Simulation summary

Experiment gives unstrained Bi2GeO5 (Cmc21) a volume of 14.46 Å³/atom (diffraction). Calculations on Bi2GeO5 [#36] (+1% (100) biaxial strain) with PET-OMAD-S (machine-learned potential) yield a volume of 15 Å³ per atom.
Calculations on Al2NP [#160] with DFT-r2SCAN yield a volume of 15 Å³ per atom.
With PBEsol+SOC, we obtain for TiGa7 intermetallic [#225] (-1% (001) biaxial strain) a volume of 16 Å³ per atom.
Calculations on F6GeMg [#163] with DFT-PBEsol yield a volume of 12 Å³ per atom.